Within r2SCAN, a (001)-oriented tetragonal ErB2C2 surface (P4/mbm) is found to have a WF of 3.5 eV.
Within r2SCAN+rVV10, hexagonal InZr3N2 (P63/mmc) is found to have a V/N of 15 Å3/atom.
Within r2SCAN+rVV10, Ag16PtIn15Te24Se8 (P1) is found to have a G-modulus of 13 GPa and an E of 36 GPa.
monoclinic LiTa3O8 (C2/c) was studied in HSE06, where its calculated Eg^dir equals 5.05 eV and its calculated band gap with SOC equals 4.93 eV.
Within r2SCAN, Re3Fe (I4/mmm) is found to have a magnetic moment per atom of 0.0 μB/atom.
orthorhombic strontium selenogallate (Cccm) was studied in HSE06, where its calculated band gap equals 2.8 eV.
TiAuAl2 (P4/mmm) was studied in r2SCAN, where its G-modulus equals 76 GPa and its E equals 192 GPa.
Within r2SCAN+U+rVV10, orthorhombic BaY2NiO5 (Immm) is found to have a calculated Eg^dir of 2.87 eV. Measurements on BaY2NiO5 (Immm) find a band gap of 2.3 eV (photoemission and inverse photoemission).
Within r2SCAN+rVV10, orthorhombic RaLaAuS3 (Cmcm) is found to have a K0 of 54 GPa.
Within band alignment (HSE06, as a correction to r2SCAN), the (012) surface of BiGaO3 (Pcca) (against: GaAs) is found to have a barrier height for electron injection from GaAs (HSE06) of 0.00 eV, a HSE06 hole injection barrier from GaAs of 1.73 eV and a HSE06 min(CBO, VBO) vs. GaAs of 0.00 eV.
a (312)-oriented cubic V6AuAl surface (Pm-3) was studied in r2SCAN, where its E_surf equals 2.4 J/m².
D024 TiNi3 was studied in r2SCAN, where its density ρ equals 8.17 g/cm³, its signed distance to the hull of all other phases (positive above) equals -98 meV per atom, its E_coh per atom equals 5.13 eV atom⁻¹ and its D(EF) equals 0.17 per eV per atom.